Calculated properties

crystal & symmetry & system & theory & remark & result & expt. \\
\hline
MnPdNi$_{4}$ & F-43m & parallel spins & HISS & - & total magnetic moment per atom 1.15 μB per atom & - \\
Rh$_{8}$Ni & I4/mmm & - & GFN1-xTB (tight binding) & - & wavenumber of the lowest-lying optical phonon at the Brillouin zone centre (negative if imaginary) 89.43 cm^-1 & - \\
Cd4BeS5 & I-4m2 & - & AM05 & doubtful: it includes the strain energy of another functional's geometry & E$_{form}$ -0.60 eV atom⁻¹ & - \\
Cs2CeBr6 & P-3m1 & - & SG4 & - & wavenumber of the lowest-lying optical phonon at the Brillouin zone centre (negative if imaginary) 16.87 cm^-1; average electronic part of the relative permittivity 3.639; orientationally averaged refractive index in the long-wavelength limit 1.908 & - \\
Co$_{4}$FePtNi$_{12}$ & P-1 & -1% strain applied along the [100] axis & MACE-MPA-0 (machine-learned potential) & - & cell volume per atom 11.3 Å^3/atom & - \\
Rh7Zn & Fm-3m & - & DFT-PBEsol & - & density of electronic states g(E) within roughly 0.2 eV on either side of the Fermi level 0.989 states/eV per atom; shear modulus (VRH average) 143.5 GPa; aggregate Young's modulus Y (VRH) 365.9 GPa; c$_{11}$ 400.0 GPa; c$_{12}$ 205.8 GPa; c$_{44}$ 186.5 GPa & - \\
Ta$_{4}$RuAu & P4/mmm & - & rMS-RPBEl & - & density of electronic states g(E) within roughly 0.2 eV on either side of the Fermi level 0.975 states/eV per atom & - \\
antipolar orthorhombic hafnium(IV) oxide & - & - & DFT-PBEsol & - & cell volume per atom 10.9 Å^3/atom & volume 11.04 Å³/atom (diffraction) \\
Zr$_{4}$Cu$_{3}$ & I4/mmm & - & DFT-PBEsol & - & E$_{form}$ -0.13 eV atom⁻¹ & - \\
TaCu$_{3}$ & Fm-3m & - & AM05 & - & cell volume per atom 12.9 Å^3/atom & - \\
3R-moly disulfide & R3m & shear strain of +4.5% between the [1-100] and [0001] directions & r2SCAN+rVV10 & doubtful & electron band mass 0.63 m0 & MoS2 (P63/mmc): electron mass 0.85 m_e (approximate, electron-doped surface layer, density of order 1e13 cm-2, ARPES) \\
Ir2Sn2SeS & Pc & -2.4% biaxial strain in the (010) plane & r2SCAN+rVV10+SOC & - & hole effective mass (harmonic mean over directions) 0.312 m0 & - \\
ordered InP$_{0.5}$As$_{0.5}$ & Pm & under biaxial strain of +1.5% in the (100) plane & r2SCAN+rVV10 & - & computed minimum vertical band gap 0.324 eV & - \\
CCl3F3Si & C2/m & - & r2SCAN+D3(BJ) & - & cell volume per atom 20.7 Å^3/atom & volume 21.24 Å³/atom (diffraction) \\
CaPt$_{2}$AlSn & P4/nmm & +2% strain applied along the [110] axis & DFT-PBEsol & - & cell volume per atom 20.0 Å^3/atom & - \\
Fe$_{5}$Co$_{6}$In & Immm & under biaxial strain of -0.8% in the (001) plane & BEEF-vdW & - & computed bandgap 0.00 eV & - \\